Simulation summary

With r2SCAN meta-GGA, we obtain for trigonal SrLaZn<sub>3</sub>In in P3m1, No. 156 an elastic modulus C<sub>33</sub> of 56.49 GPa, an elastic modulus C<sub>44</sub> of 19.33 GPa, a VRH Poisson's ratio of 0.266, a v<sub>L</sub> (polycrystal) of 3.673 km s⁻¹, a S-wave velocity of the polycrystalline material of 2.073 km s⁻¹ and an elastic Debye temperature θ<sub>D</sub> of 232.9 K.
Calculations on rhombohedral Au<sub>2</sub>AgZn in R-3m, No. 166 with r2SCAN+D3(BJ) yield a ΔH<sub>f</sub> of -0.09 eV atom⁻¹.
Calculations on tetragonal Sr<sub>3</sub>PbTe<sub>4</sub> in P4/mmm, No. 123 with DFT (PBEsol) yield a bulk modulus K of 38 GPa.
Calculations on tetragonal Sr<sub>2</sub>Fe<sub>2</sub>OSe<sub>2</sub>F<sub>2</sub> in I4/mmm, No. 139 (P = 12 GPa) with r2SCAN-L yield a density of electronic states g(E) within roughly 0.2 eV on either side of the Fermi level of 0.405 states/eV per atom, a spin polarisation near the Fermi level of 31.09 % and a largest on-site spin moment of 3.223 μ_B.
Calculations on orthorhombic Sc<sub>2</sub>TiTe<sub>4</sub> in Cmmm, No. 65 with PBEsol+DMFT yield a maximum dynamically screened moment of a d shell in the paramagnetic state of 1.113 μ_B, a maximum equal-time d-shell moment of 1.808 μ_B and a ratio of the quasiparticle effective mass to the band mass of 2.061.
Calculations on ScGaN2 in Cm (+1% uniaxial strain along [010]) with HSE06 hybrid DFT yield a calculated lowest direct band-gap energy E<sub>dir</sub> of 2.936 eV, an E<sub>strain</sub> of 0.769 meV per atom and a uniaxial stress σ (positive in tension) of 1.960 GPa.
Calculations on monoclinic Ag<sub>2</sub>B<sub>2</sub>SeTe<sub>3</sub> in C2, No. 5 (biaxial ε<sub>∥</sub> = +3%, (001) plane) with DFT (PBEsol) yield a V/N of 22.5 Å³/atom.
Calculations on tetragonal AgCd<sub>2</sub>BO<sub>4</sub> in I-42m, No. 121 (constrained to the AgZn<sub>2</sub>BO<sub>4</sub> lattice) with TASK yield a calculated lowest direct band-gap energy E<sub>dir</sub> of 2.073 eV.
Calculations on orthorhombic Y<sub>3</sub>GaO<sub>6</sub> in Cmc2<sub>1</sub>, No. 36 with DD-r2SCANH+SOC yield a calculated VBM–CBM gap of 6.66 eV. As measured, it has a band gap of 5.49 eV (powder, UV-visible absorption).
With HSE06 hybrid DFT, we obtain for trigonal MoSiGe in P3<sub>2</sub>12, No. 153 (P = 9 GPa) a lowest zone-center optical phonon frequency (negative if imaginary) of 163.6 cm-1.
Calculations on tetragonal CdZn<sub>2</sub>S<sub>3</sub> in I-4m2, No. 119 (biaxial ε<sub>∥</sub> = +1.5%, (001) plane) with r2SCAN meta-GGA yield a direction-averaged hole mass m<sub>h</sub> (harmonic mean) of 0.404 m_e, an E<sub>strain</sub> of 2.068 meV per atom and a direction-averaged in-plane stress σ<sub>ip</sub> (positive for tension) of 1.091 GPa.
With r2SCAN+rVV10, we obtain for trigonal Hf<sub>2</sub>WSe<sub>2</sub>Te<sub>4</sub> in P3m1, No. 156 (remark: doubtful: two programs disagree under rVV10) a unit-cell parameter c of 19.89 Å.
With r2SCAN meta-GGA, we obtain for InGa2BP4 in R3m (+0.5% biaxial strain in the (0001) plane) a strain perpendicular to the (0001) plane of -0.211 %.
With HSE06 hybrid DFT, we obtain for calcite (calcium carbonate) (P = 4 GPa) a calculated lowest direct band-gap energy E<sub>dir</sub> of 7.364 eV.
Calculations on monoclinic Au<sub>4</sub>CuIn in C2/m, No. 12 (constrained to the Au<sub>4</sub>AgIn lattice) with DFT (PBEsol) yield a λ<sub>e</sub>-ph of 0.576 and an electron mean free path at 300 K of 8.141 nm.
With HSE06 hybrid DFT, we obtain for Zr4V2C3 in P31m (on the lattice of Nb4V2C3) a density of electronic states g(E) within roughly 0.2 eV on either side of the Fermi level of 0.519 states/eV per atom.
With DFT-LDA, we obtain for rhombohedral CaHgCl<sub>2</sub> in R-3m, No. 166 (remark: doubtful: it relaxed to a cell whose proportions differ from the given one's by over 8%) a lowest zone-center optical phonon frequency (negative if imaginary) of 27.62 cm-1.
With HSE06 hybrid DFT, we obtain for tetragonal Rb<sub>2</sub>HgGeSe<sub>4</sub> in I-42m, No. 121 a V/N of 30.7 Å³/atom.
Calculations on trigonal RbGeSbBr<sub>6</sub> in P312, No. 149 with SevenNet-l3i5 (machine-learned potential) yield a VRH shear modulus G of 4.41 GPa, a VRH Young's modulus of 11.54 GPa, an elastic modulus C<sub>11</sub> of 21.58 GPa, an elastic modulus C<sub>12</sub> of 11.19 GPa, an elastic modulus C<sub>13</sub> of 6.28 GPa and an elastic modulus C<sub>33</sub> of 9.80 GPa.
Calculations on tetragonal hafnium monosulfide (HfS) in I4<sub>1</sub>md, No. 109 (biaxial ε<sub>∥</sub> = -2%, (001) plane) with DFT (PBEsol) yield a lowest zone-center optical phonon frequency (negative if imaginary) of 130.0 cm-1.
Calculations on rhombohedral In<sub>3</sub>Al<sub>2</sub>AsSb<sub>4</sub> in R3m, No. 160 with r2SCAN meta-GGA (remark: without LO-TO splitting) yield a highest-frequency Γ mode without LO–TO splitting of 349 cm-1.
With r2SCAN meta-GGA, we obtain for tetragonal Hf<sub>2</sub>Ge in I4/mcm, No. 140 (+1% strain applied along the [110] axis) a V/N of 19.3 Å³/atom.
Calculations on Sr2HgO2Br2 in C2/m with DFT (PBEsol) yield a ΔH<sub>f</sub> of -2.05 eV atom⁻¹.
With rVV10, we obtain for monoclinic Ni<sub>2</sub>GeO<sub>6</sub> in C2/m, No. 12 a conduction-band effective mass of 1.30 m_e.